Computed values

Q: What does Boltzmann equation in r²SCAN give for monoclinic Li2ZnGeO4 [Pc]?
A: The coherence fraction κC/(κP + κC) at room temperature from r2SCAN BTE calculations is 1.68 %, the κL anisotropy (max/min) at room temperature from the r²SCAN phonon BTE is 1.23, the κ_lat along the lowest-conductivity axis (T = 300 K, r²SCAN) is 12.4 W/mK, the ⟨Γ/ω⟩ (phonon BTE, r2SCAN, 300 K) is 1.09 % and the mean κ_lat at room temperature obtained by solving the phonon Boltzmann equation with r2SCAN force constants is 13.56 W/mK.

As measured, LiMgBi (F-43m) has a band gap of 0.4 eV (antifluorite type).
Task: estimate the HSE06 result for half-Heusler LiMgBi [F-43m].
Answer: calculated bandgap 1.12 eV

Q: What does HSE06 give for monoclinic CsCu3TiSe4 [P2]?
A: The calculated bandgap is 1.89 eV.

Q: What does r2SCAN give for theta-Al2O3?
A: The highest principal lattice thermal conductivity (LTC) at room temperature from an r2SCAN phonon BTE calculation is 50.67 W/mK.

Q: What does PBEsol, with the gap widened to HSE06's give for Al5As3Se3 [Cm] (carriers: both)?
A: The optical dielectric constant ε∞ with the gap opened to match HSE06 is 6.7 and the static permittivity εs (HSE06-corrected band gap) is 9.4.

Task: estimate the r2SCAN result for the (201) face of orthorhombic La4GeTe3 [Cmmm].
Answer: surface energy γ 0.52 J/m²

Task: estimate the r2SCAN result for the (01-12) face of trigonal MgZr5Ru6 [P-3m1].
Answer: work function Φ 3.69 eV

Q: What does r2SCAN give for the (010) face of triclinic MgGaF5 [P-1] (remark: perhaps lowered by a distortion)?
A: The surface energy γ is 0.55 J/m².

Q: What does r²SCAN+rVV10 give for orthorhombic Nb3Mo3AlSn [Pmm2]?
A: The middle principal plasma frequency normalised by the highest is 0.85, the solar absorptance of a flat surface is 39 %, the visible light transmittance of a film 10 nm thick is 16 %, the −Re(ε)/Im(ε) at a wavelength of 633 nm is 0.00, the reflectivity R(λ = 633 nm) is 56 % and the polarization contrast in reflectance at 633 nm is 1 points.

Q: What does ensemble Monte Carlo (on r²SCAN's valleys corrected by HSE06) give for tetragonal TiSn2O6 [P4_2/mnm]?
A: The average electron velocity over the first 50 nm at 100 kV/cm is 0.67 10⁷ cm/s and the electron vd (100 kV/cm) is 0.70 10⁷ cm/s.

Q: What does r²SCAN, with independent particles give for tetragonal PuSbTe [P4/nmm]?
A: The film k at 365 nm is 1.78 and the film refractive index at 365 nm is 2.91.

Q: What does Boltzmann equation in r²SCAN+U give for monoclinic MnVSbO6 [P2_1/c] (temperature: 300)?
A: The mode-averaged phonon linewidth normalized by frequency at room temperature in r2SCAN with a Hubbard U correction is 1.5 % and the wave-like tunneling fraction of the lattice thermal conductivity at room temperature from the Boltzmann transport equation with r2SCAN+U is 8.00 %.

Task: estimate the r2SCAN result for rhombohedral ZnAlAsSe [R3m].
Answer: total magnetic moment per atom 0.00 μB/atom

Task: estimate the HSE06 result for monoclinic Sc2GeTe4 [C2/m].
Answer: mean atomic volume 29.8 Å³/atom

As measured, InP (F-43m) has a density of 4.81 g/cm³. As measured, InP (P63mc) has a band gap of 1.42 eV (nanostructure, 300 K, photoluminescence).
Task: estimate the HSE06+D3 result for wurtzite InP [P63mc].
Answer: calculated direct gap Eg^dir 1.67 eV, calculated band-gap energy (incl. SOC) 1.63 eV, density ρ 4.89 g/cc and E_compound − E_competing phases 6 meV/atom

Task: estimate the r2SCAN result for tetragonal Cd5In2Te8 [I-4m2].
Answer: formation energy -0.53 eV per atom

Task: estimate the r²SCAN+rVV10 result for PrSmS3 [R-3].
Answer: density ρ 4.65 g/cc and E_compound − E_competing phases 102 meV/atom

Task: estimate the r²SCANh result for trigonal BaBi2O6 [P-31m].
Answer: formation energy -1.46 eV per atom

Q: What does HSE06 give for orthorhombic LiFeSiO4 [Pna2_1]?
A: The calculated bandgap is 4.41 eV.

Q: What does r2SCAN give for TiTa3B4 [Cm]?
A: The incompressibility is 280 GPa.

Q: What does strained cells' levels (r²SCAN, without spin-orbit coupling) give for trigonal ZrSnSe4 [P-3m1] (temperature: 600, bands: hse06, carriers: electrons, doping: 19)?
A: The conduction-band deformation potential is 1.3 eV.

Task: estimate the r2SCAN result for Sc4GeTe3 [Cmmm].
Answer: rigidity modulus 43 GPa and Young modulus 106 GPa

Task: estimate the r2SCAN result for monoclinic Sr2Cu2ZrSe5 [C2/m].
Answer: rigidity modulus 27 GPa and Young modulus 70 GPa

Task: estimate the r2SCAN result for barium monoferrite (BaFe2S4) [I4/m].
Answer: total magnetic moment per atom 0.00 μB/atom

Task: estimate the r²SCAN+rVV10 result for rhombohedral Ga3O3N [R-3m].
Answer: incompressibility 218 GPa

Task: estimate the r2SCAN result for β-Li2TiO3.
Answer: highest principal lattice thermal conductivity (LTC) at room temperature from an r2SCAN phonon BTE calculation 3.53 W/mK

Q: What does r²SCAN+U give for the (001) face of Ni2CrO2(BO3) ludwigite?
A: The surface energy γ is 1.50 J/m².

Q: What does PBEsol give for tetragonal PtCuGa4 [P4/mmm]?
A: The incompressibility is 107 GPa.

Q: What does HSE06, intrinsic part, bands filled at 300 K give for monoclinic Zr2NiGa3 [Cm]?
A: The spin Hall conductivity σSH from the HSE06 hybrid functional is -7 ħ/e S/cm and the HSE06 spin Hall conductivity with spin polarization parallel to the spin current is 207 ħ/e S/cm.

Q: What does r²SCANh give for Sc2SnTe4 [C2/m]?
A: The calculated direct gap Eg^dir is 1.10 eV, the density ρ is 5.27 g/cc and the E_compound − E_competing phases is 35 meV/atom.

Q: What does Boltzmann equation in r²SCAN give for CuHgInTe3 [C2221] (temperature: 300)?
A: The ⟨Γ/ω⟩ (phonon BTE, r2SCAN, 300 K) is 3.16 % and the coherence fraction κC/(κP + κC) at room temperature from r2SCAN BTE calculations is 5.60 %.

Task: estimate the r2SCAN result for orthorhombic Y2SnSe [Cmcm].
Answer: rigidity modulus 40 GPa and Young modulus 101 GPa